Computed values

| Formula | Space group | Theory | Result | measured |
|---|---|---|---|---|
| monoclinic BeCN₂ | Pc | r2SCAN+rVV10 | electron DOS mass 1.11 m_0; effective electron mass m_n* in the direction of lowest mass 0.30 m_0; largest principal value of the conduction-band effective mass tensor 13.27 m_0; energy separation to the next conduction band at the CBM 4.92 eV; DOS effective mass m_d* for holes 1.66 m_0; hole effective mass in the lightest direction 0.38 m_0 | - |
| orthorhombic SiSe₂ | - | r2SCAN+rVV10 | electron DOS mass 0.75 m_0; effective electron mass m_n* in the direction of lowest mass 0.50 m_0; largest principal value of the conduction-band effective mass tensor 1.51 m_0; energy separation to the next conduction band at the CBM 1.59 eV; DOS effective mass m_d* for holes 2.41 m_0; hole effective mass in the lightest direction 1.15 m_0 | - |
| Sb2O3 | Pccn | r2SCAN | electron DOS mass 0.87 m_0; effective electron mass m_n* in the direction of lowest mass 0.54 m_0; largest principal value of the conduction-band effective mass tensor 0.64 m_0; energy separation to the next conduction band at the CBM 0.00 eV; DOS effective mass m_d* for holes 1.19 m_0; hole effective mass in the lightest direction 0.94 m_0 | - |
| trigonal Pa₂SnO₆ | P3̄1m | r2SCAN+rVV10 | electron DOS mass 4.67 m_0; effective electron mass m_n* in the direction of lowest mass 3.33 m_0; largest principal value of the conduction-band effective mass tensor 3.74 m_0; energy separation to the next conduction band at the CBM 0.63 eV; DOS effective mass m_d* for holes 1.50 m_0; hole effective mass in the lightest direction 0.67 m_0 | - |
| tetragonal MnBr₂ | I4̄2d | r2SCAN+U | electron DOS mass 0.52 m_0; closest approach in energy of the next band to the lowest conduction band in the vicinity of the CBM 0.27 eV; effective electron mass m_n* in the direction of lowest mass 0.55 m_0; largest principal value of the conduction-band effective mass tensor 0.58 m_0; energy separation to the next conduction band at the CBM 0.37 eV; DOS effective mass m_d* for holes 6.02 m_0 | - |
| Sr2Mn2SbAsF2 | P4mm | r2SCAN | electron DOS mass 3.29 m_0; effective electron mass m_n* in the direction of lowest mass 2.31 m_0; largest principal value of the conduction-band effective mass tensor 13.71 m_0; energy separation to the next conduction band at the CBM 0.04 eV; DOS effective mass m_d* for holes 2.39 m_0; hole effective mass in the lightest direction 0.33 m_0 | - |
| TlAlO2 | I-42d | r2SCAN | electron DOS mass 1.57 m_0; effective electron mass m_n* in the direction of lowest mass 0.50 m_0; largest principal value of the conduction-band effective mass tensor 1.02 m_0; energy separation to the next conduction band at the CBM 1.39 eV; DOS effective mass m_d* for holes 4.74 m_0; hole effective mass in the lightest direction 1.26 m_0 | - |
| orthorhombic SnI₂ | Pmma | r2SCAN | electron DOS mass 0.98 m_0; effective electron mass m_n* in the direction of lowest mass 0.08 m_0; largest principal value of the conduction-band effective mass tensor 19.99 m_0; energy separation to the next conduction band at the CBM 1.02 eV; DOS effective mass m_d* for holes 1.54 m_0; hole effective mass in the lightest direction 0.92 m_0 | - |
| NbSe2I2 | C2/m | r2SCAN+rVV10 | electron DOS mass 2.26 m_0; effective electron mass m_n* in the direction of lowest mass 0.74 m_0; largest principal value of the conduction-band effective mass tensor 5.44 m_0; energy separation to the next conduction band at the CBM 0.74 eV; DOS effective mass m_d* for holes 3.69 m_0; hole effective mass in the lightest direction 1.44 m_0 | - |
| triclinic NbSeS₃ | P1 | r2SCAN+rVV10 | electron DOS mass 0.79 m_0; effective electron mass m_n* in the direction of lowest mass 0.25 m_0; largest principal value of the conduction-band effective mass tensor 1.70 m_0; energy separation to the next conduction band at the CBM 1.00 eV; DOS effective mass m_d* for holes 1.58 m_0; hole effective mass in the lightest direction 0.39 m_0 | - |
| tetragonal FeGaN₂ | I4̄2d | r2SCAN | electron DOS mass 6.09 m_0; effective electron mass m_n* in the direction of lowest mass 2.25 m_0; largest principal value of the conduction-band effective mass tensor 48.32 m_0; energy separation to the next conduction band at the CBM 0.65 eV; DOS effective mass m_d* for holes 2.85 m_0; hole effective mass in the lightest direction 1.12 m_0 | - |
| CdCl2-type CdBr2 | R-3m | r2SCAN+rVV10 | electron DOS mass 0.287 m_0; effective electron mass m_n* in the direction of lowest mass 0.287 m_0; largest principal value of the conduction-band effective mass tensor 0.306 m_0; energy separation to the next conduction band at the CBM 2.51 eV; DOS effective mass m_d* for holes 8.81 m_0; hole effective mass in the lightest direction 0.867 m_0 | - |
| rhombohedral LiMg₄Sb₃ | R3̄m | r2SCAN+rVV10 | electron DOS mass 1.08 m_0; effective electron mass m_n* in the direction of lowest mass 0.23 m_0; largest principal value of the conduction-band effective mass tensor 0.51 m_0; energy separation to the next conduction band at the CBM 0.18 eV; DOS effective mass m_d* for holes 0.63 m_0; hole effective mass in the lightest direction 0.14 m_0 | - |
| Pb2GaNbO6 | R3 | r2SCAN | electron DOS mass 0.78 m_0; effective electron mass m_n* in the direction of lowest mass 0.69 m_0; largest principal value of the conduction-band effective mass tensor 1.29 m_0; energy separation to the next conduction band at the CBM 0.75 eV; DOS effective mass m_d* for holes 1.64 m_0; hole effective mass in the lightest direction 0.66 m_0 | - |
| trigonal KAu₃S₂ | P3̄m1 | r2SCAN+rVV10 | electron DOS mass 0.71 m_0; effective electron mass m_n* in the direction of lowest mass 0.33 m_0; largest principal value of the conduction-band effective mass tensor 1.05 m_0; energy separation to the next conduction band at the CBM 1.45 eV; DOS effective mass m_d* for holes 0.93 m_0; hole effective mass in the lightest direction 0.36 m_0 | - |
| trigonal LiAgPdCl₆ | P312 | r2SCAN | electron DOS mass 1.448 m_0; effective electron mass m_n* in the direction of lowest mass 0.976 m_0; largest principal value of the conduction-band effective mass tensor 1.007 m_0; energy separation to the next conduction band at the CBM 0.34 eV; DOS effective mass m_d* for holes 1.502 m_0; hole effective mass in the lightest direction 0.929 m_0 | - |
| trigonal BiTeBr | P3m1 | r2SCAN+rVV10 | electron DOS mass 0.26 m_0; effective electron mass m_n* in the direction of lowest mass 0.17 m_0; largest principal value of the conduction-band effective mass tensor 0.79 m_0; energy separation to the next conduction band at the CBM 0.86 eV; DOS effective mass m_d* for holes 1.59 m_0; hole effective mass in the lightest direction 0.73 m_0 | electron mass = 0.16 m_e (in the basal plane, Shubnikov-de Haas oscillations) |
| monoclinic NbSe₂Cl₂ | C2/m | r2SCAN+D4 | electron DOS mass 5.59 m_0; closest approach in energy of the next band to the lowest conduction band in the vicinity of the CBM 0.76 eV; effective electron mass m_n* in the direction of lowest mass 0.26 m_0; largest principal value of the conduction-band effective mass tensor 15.82 m_0; energy separation to the next conduction band at the CBM 0.95 eV; DOS effective mass m_d* for holes 3.03 m_0 | - |
| orthorhombic Ta₂NbN₃S₃ | Pmmn | r2SCAN | electron DOS mass 1.58 m_0; effective electron mass m_n* in the direction of lowest mass 0.22 m_0; largest principal value of the conduction-band effective mass tensor 10.15 m_0; energy separation to the next conduction band at the CBM 0.11 eV; DOS effective mass m_d* for holes 0.48 m_0; hole effective mass in the lightest direction 0.14 m_0 | - |
| RbFeSe2 | I-42d | r2SCAN+rVV10 | electron DOS mass 2.27 m_0; effective electron mass m_n* in the direction of lowest mass 1.61 m_0; largest principal value of the conduction-band effective mass tensor 6.96 m_0; energy separation to the next conduction band at the CBM 0.24 eV; DOS effective mass m_d* for holes 2.32 m_0; hole effective mass in the lightest direction 1.21 m_0 | - |
| rhombohedral LiTaO₃ | R3̄c | r2SCAN+rVV10 | electron DOS mass 2.734 m_0; effective electron mass m_n* in the direction of lowest mass 0.52 m_0; largest principal value of the conduction-band effective mass tensor 0.81 m_0; energy separation to the next conduction band at the CBM 0.98 eV; DOS effective mass m_d* for holes 7.891 m_0; hole effective mass in the lightest direction 1.88 m_0 | - |
| monoclinic ordered GeAs₀.₇₅P₁.₂₅ | Cm | r2SCAN+rVV10 | electron DOS mass 1.88 m_0; effective electron mass m_n* in the direction of lowest mass 0.17 m_0; largest principal value of the conduction-band effective mass tensor 2.41 m_0; energy separation to the next conduction band at the CBM 0.25 eV; DOS effective mass m_d* for holes 1.49 m_0; hole effective mass in the lightest direction 0.60 m_0 | - |
| SnSe | P21/m | r2SCAN | electron DOS mass 0.21 m_0; effective electron mass m_n* in the direction of lowest mass 0.13 m_0; largest principal value of the conduction-band effective mass tensor 0.15 m_0; energy separation to the next conduction band at the CBM 0.59 eV; DOS effective mass m_d* for holes 0.44 m_0; hole effective mass in the lightest direction 0.07 m_0 | SnSe (orthorhombic Pnma (layered, black-phosphorus-like)): hole mass = 0.2 m_e (Shubnikov-de Haas oscillations) |
| hexagonal LiBaSb | P6₃/mmc | r2SCAN+rVV10 | electron DOS mass 1.12 m_0; effective electron mass m_n* in the direction of lowest mass 0.32 m_0; largest principal value of the conduction-band effective mass tensor 0.84 m_0; energy separation to the next conduction band at the CBM 0.48 eV; DOS effective mass m_d* for holes 0.62 m_0; hole effective mass in the lightest direction 0.34 m_0 | - |
| orthorhombic TbCrSe₃ | Pnma | r2SCAN | electron DOS mass 1.62 m_0; effective electron mass m_n* in the direction of lowest mass 0.72 m_0; largest principal value of the conduction-band effective mass tensor 2.62 m_0; energy separation to the next conduction band at the CBM 0.53 eV; DOS effective mass m_d* for holes 0.69 m_0; hole effective mass in the lightest direction 0.36 m_0 | - |
| rhombohedral Cr₂S₃ | - | r2SCAN | electron DOS mass 1.16 m_0; effective electron mass m_n* in the direction of lowest mass 0.62 m_0; largest principal value of the conduction-band effective mass tensor 1.58 m_0; energy separation to the next conduction band at the CBM 0.00 eV; DOS effective mass m_d* for holes 1.55 m_0; hole effective mass in the lightest direction 1.11 m_0 | - |
| Cs2GeSe4 | C2/m | r2SCAN+rVV10 | electron DOS mass 2.34 m_0; effective electron mass m_n* in the direction of lowest mass 0.46 m_0; largest principal value of the conduction-band effective mass tensor 4.02 m_0; energy separation to the next conduction band at the CBM 0.29 eV; DOS effective mass m_d* for holes 1.79 m_0; hole effective mass in the lightest direction 0.35 m_0 | - |
| monoclinic Si₃P₂ | C2/m | r2SCAN | electron DOS mass 0.45 m_0; effective electron mass m_n* in the direction of lowest mass 0.17 m_0; largest principal value of the conduction-band effective mass tensor 2.34 m_0; energy separation to the next conduction band at the CBM 1.08 eV; DOS effective mass m_d* for holes 0.61 m_0; hole effective mass in the lightest direction 0.20 m_0 | - |
| cubic Ba₂AlSbO₆ | Fm3̄m | r2SCAN | electron DOS mass 0.28 m_0; effective electron mass m_n* in the direction of lowest mass 0.29 m_0; largest principal value of the conduction-band effective mass tensor 0.29 m_0; energy separation to the next conduction band at the CBM 3.49 eV; DOS effective mass m_d* for holes 6.21 m_0; hole effective mass in the lightest direction 1.81 m_0 | - |
| cubic BaTiO₃ | Pm3̄m | r2SCAN | electron DOS mass 2.60 m_0; effective electron mass m_n* in the direction of lowest mass 0.73 m_0; largest principal value of the conduction-band effective mass tensor 0.73 m_0; energy separation to the next conduction band at the CBM 0.00 eV; DOS effective mass m_d* for holes 6.69 m_0; hole effective mass in the lightest direction 1.96 m_0 | BaTiO3 (P4mm): electron mass = 6.5 m_e (n-type) |
| orthorhombic La₂MgO₄ | Cmce | r2SCAN+rVV10 | electron DOS mass 0.97 m_0; effective electron mass m_n* in the direction of lowest mass 0.65 m_0; largest principal value of the conduction-band effective mass tensor 1.65 m_0; energy separation to the next conduction band at the CBM 0.92 eV; DOS effective mass m_d* for holes 5.17 m_0; hole effective mass in the lightest direction 1.40 m_0 | - |
| Lu3Al5C6 | P31m | r2SCAN+rVV10 | electron DOS mass 1.66 m_0; effective electron mass m_n* in the direction of lowest mass 0.27 m_0; largest principal value of the conduction-band effective mass tensor 2.97 m_0; energy separation to the next conduction band at the CBM 1.94 eV; DOS effective mass m_d* for holes 0.82 m_0; hole effective mass in the lightest direction 0.33 m_0 | - |